Calculated properties

crystal & symmetry & case & theory & remark & result & observed \\
\hline
BaV$_{3}$O$_{8}$ & P2$_{1}$/m, #11 & chlorine incorporated on the oxygen sublattice (site 6 of 6), doped with 6.25% chlorine & DFT-HSE06 & - & calculated widest gap in the density of states around E$_{F}$ 2.333 eV; calculated energy gap between occupied and unoccupied states 2.333 eV; total magnetization of the cell 3 μB; largest atomic spin magnetic moment 0.777 μB & - \\
Sr$_{2}$HfSnO$_{6}$ & P2$_{1}$/c, #14 & neutral antisite tin on the strontium sublattice, 40-atom supercell & HISS & - & calculated widest gap in the density of states around E$_{F}$ 5.601 eV; calculated energy gap between occupied and unoccupied states 5.601 eV & - \\
RbKAuP & Amm2, #38 & - & DFT-HSE06 & - & calculated widest gap in the density of states around E$_{F}$ 1.428 eV; calculated energy gap between occupied and unoccupied states 1.428 eV & - \\
KLa2TaO6 & R3 & Ti substituting for Ta, 1 in 4 & DD-r²SCANH & - & calculated widest gap in the density of states around E$_{F}$ 3.713 eV; calculated energy gap between occupied and unoccupied states 1.897 eV; total magnetization of the cell 1 μB; largest atomic spin magnetic moment 0.312 μB & - \\
Ag$_{2}$CdGeTe$_{4}$ & I$\bar{4}$, #82 & neutral silver vacancy (site 1 of 2), 32-atom supercell & SCAN+rVV10 & - & calculated widest gap in the density of states around E$_{F}$ 0.297 eV; calculated energy gap between occupied and unoccupied states 0.000 eV & - \\
Al$_{2}$B$_{3}$N$_{5}$ & Imm2, #44 & - & DFT-HSE06 & - & calculated widest gap in the density of states around E$_{F}$ 4.474 eV; calculated energy gap between occupied and unoccupied states 4.474 eV & - \\
Li$_{6}$NCl$_{3}$ & P$\bar{3}$m1, #164 & neutral antisite chlorine on the nitrogen sublattice, 40-atom supercell & DFT-HSE06 & doubtful: a hybrid seldom loses a moment, so this one has probably kept a false state from its start & calculated widest gap in the density of states around E$_{F}$ 3.354 eV; calculated energy gap between occupied and unoccupied states 0.000 eV; total magnetization of the cell 0.000 μB; largest atomic spin magnetic moment 0.000 μB & - \\
In$_{2}$GaP$_{2}$As & Cm, #8 & antimony incorporated on the phosphorus sublattice (site 2 of 4), substituted fraction x = 1/12 & TASK & - & calculated widest gap in the density of states around E$_{F}$ 1.276 eV; calculated energy gap between occupied and unoccupied states 1.276 eV & - \\
1T-HfS2 & P-3m1 & Mg substituting for Hf, 1 in 9 & DFT-HSE06 & - & calculated widest gap in the density of states around E$_{F}$ 1.717 eV; calculated energy gap between occupied and unoccupied states 0.000 eV & undoped HfS2 (P-3m1): band gap 2.0 eV (indirect) \\
RbAg$_{3}$Se$_{2}$ & P$\bar{3}$m1, #164 & - & r²SCAN+D4 & - & calculated widest gap in the density of states around E$_{F}$ 2.153 eV; calculated energy gap between occupied and unoccupied states 2.153 eV & - \\
ScGaO3 & C2/c & - & HSE12s & - & calculated widest gap in the density of states around E$_{F}$ 5.761 eV; calculated energy gap between occupied and unoccupied states 5.761 eV & - \\
GeSi$_{8}$C & Cm, #8 & tin incorporated on the silicon sublattice (site 5 of 8), doped with 2.08% tin & DFT-HSE06 & doubtful: the cell isn't fully relaxed & calculated widest gap in the density of states around E$_{F}$ 0.295 eV; calculated energy gap between occupied and unoccupied states 0.295 eV & - \\
In$_{3}$AlSb$_{4}$ & I$\bar{4}$2m, #121 & cadmium incorporated on the indium sublattice (site 2 of 2), substituted fraction x = 1/12 & DFT-HSE06 & - & calculated widest gap in the density of states around E$_{F}$ 0.728 eV; calculated energy gap between occupied and unoccupied states 0.000 eV & - \\
epsilon-InSe & - & - & r²SCAN0 & - & calculated widest gap in the density of states around E$_{F}$ 2.100 eV; calculated energy gap between occupied and unoccupied states 2.100 eV & band gap 1.31 eV (4 K, near-band-edge photoluminescence peak) \\
24R-SiC & - & - & DD-r²SCANH & - & calculated widest gap in the density of states around E$_{F}$ 2.976 eV; calculated energy gap between occupied and unoccupied states 2.976 eV & band gap 2.73 eV (24R) \\
InGa2Sb3 & Cc & Ti substituting for Ga (site 1 of 2), 1 in 12 & DFT-HSE06 & - & calculated widest gap in the density of states around E$_{F}$ 0.767 eV; calculated energy gap between occupied and unoccupied states 0.767 eV; total magnetization of the cell 1 μB; largest atomic spin magnetic moment 0.982 μB & - \\
Pb$_{3}$Se$_{2}$Te & P2/m, #10 & - & GW (G0W0 from r²SCAN) & - & calculated widest gap in the density of states around E$_{F}$ 0.376 eV; calculated energy gap between occupied and unoccupied states 0.376 eV & - \\
MnN$_{2}$Cl$_{2}$ & C2/m, #12 & neutral antisite chlorine on the nitrogen sublattice, 35-atom supercell & DFT-HSE06 & not the ground state & calculated widest gap in the density of states around E$_{F}$ 4.310 eV; calculated energy gap between occupied and unoccupied states 4.310 eV; total magnetization of the cell 37 μB; largest atomic spin magnetic moment 4.617 μB & - \\
SnGe$_{5}$Si$_{2}$ & Amm2, #38 & - & DFT-HSE06 & - & calculated widest gap in the density of states around E$_{F}$ 0.330 eV; calculated energy gap between occupied and unoccupied states 0.330 eV & - \\
wurtzite CdSe & P63mc & C substituting for Se, 1 in 18 & r²SCANh & doubtful & calculated widest gap in the density of states around E$_{F}$ 0.816 eV & undoped CdSe (P63mc): band gap 1.74 eV (300 K) \\
chalcopyrite CuAlSe$_{2}$ & - & - & evGW0@PBEsol & - & calculated widest gap in the density of states around E$_{F}$ 1.865 eV; calculated energy gap between occupied and unoccupied states 1.865 eV & band gap 2.65 eV (chalcopyrite, 110 K, direct) \\
Ga5AlP6 & Pmm2 & Se substituting for P (site 1 of 4), 1 in 12 & DFT-HSE06 & - & calculated widest gap in the density of states around E$_{F}$ 1.972 eV; calculated energy gap between occupied and unoccupied states 0.000 eV & - \\
wurtzite ZnTe & - & platinum incorporated on the zinc sublattice, substituted fraction x = 1/18 & DFT-HSE06 & doubtful: a missing or small moment may come from starting with too little spin, or none & calculated widest gap in the density of states around E$_{F}$ 1.415 eV; calculated energy gap between occupied and unoccupied states 0.000 eV & ZnTe (P63mc): band gap 2.3 eV (nanostructure, micro-photoluminescence of single nanowires at room temperature) \\
monoclinic ZrO2 & P21/c & Zn substituting for Zr, 1 in 8 & DFT-HSE06 & - & calculated widest gap in the density of states around E$_{F}$ 3.192 eV; calculated energy gap between occupied and unoccupied states 1.741 eV; total magnetization of the cell 2 μB; largest atomic spin magnetic moment 0.790 μB & undoped ZrO2 (P21/c): band gap 5.5 eV \\
LiBC$_{2}$O$_{4}$F$_{2}$ & Cmcm, #63 & nitrogen incorporated on the oxygen sublattice (site 1 of 2), substituted fraction x = 1/16 & DD-PBE0 & - & calculated widest gap in the density of states around E$_{F}$ 7.535 eV; calculated energy gap between occupied and unoccupied states 7.535 eV; total magnetization of the cell 1 μB; largest atomic spin magnetic moment 0.683 μB & - \\
InAlN$_{2}$ & Pmm2, #25 & cadmium incorporated on the indium sublattice (site 1 of 2), substituted fraction x = 1/12 & DFT-HSE06 & - & calculated widest gap in the density of states around E$_{F}$ 1.022 eV; calculated energy gap between occupied and unoccupied states 0.465 eV; total magnetization of the cell 1 μB; largest atomic spin magnetic moment 0.334 μB & Al0.5In0.5N (alloy, wurtzite, P63mc): optical gap 2.56 eV (film, sputtered on sapphire, degenerate n-type 10^20-10^21 cm-3, Burstein-Moss shifted) \\
TlCu$_{2}$InCl$_{6}$ & R$\bar{3}$, #148 & - & DFT-PBEsol & - & calculated widest gap in the density of states around E$_{F}$ 1.196 eV; calculated energy gap between occupied and unoccupied states 1.196 eV & - \\
In$_{6}$GaP$_{4}$As$_{3}$ & Cm, #8 & - & DFT-HSE06 & - & calculated widest gap in the density of states around E$_{F}$ 0.801 eV; calculated energy gap between occupied and unoccupied states 0.801 eV & - \\
Zn$_{4}$SSe$_{3}$ & Amm2, #38 & - & MS1 & - & calculated widest gap in the density of states around E$_{F}$ 1.774 eV; calculated energy gap between occupied and unoccupied states 1.774 eV & - \\
orthorhombic Nb2BiCsO7 & Pmc21, no. 26 & V_Cs^0 center, simulation box of 44 atoms & DFT-HSE06 & - & calculated widest gap in the density of states around E$_{F}$ 3.057 eV; calculated energy gap between occupied and unoccupied states 0.882 eV; total magnetization of the cell 1 μB; largest atomic spin magnetic moment 0.260 μB & - \\
Ca$_{2}$LuSbO$_{6}$ & R$\bar{3}$, #148 & - & DD-r²SCANH & - & calculated widest gap in the density of states around E$_{F}$ 6.934 eV; calculated energy gap between occupied and unoccupied states 6.934 eV & - \\
BaZn$_{2}$Si$_{2}$O$_{7}$ & Cmcm, #63 & - & DD-r²SCANH & - & calculated widest gap in the density of states around E$_{F}$ 7.225 eV; calculated energy gap between occupied and unoccupied states 7.225 eV & - \\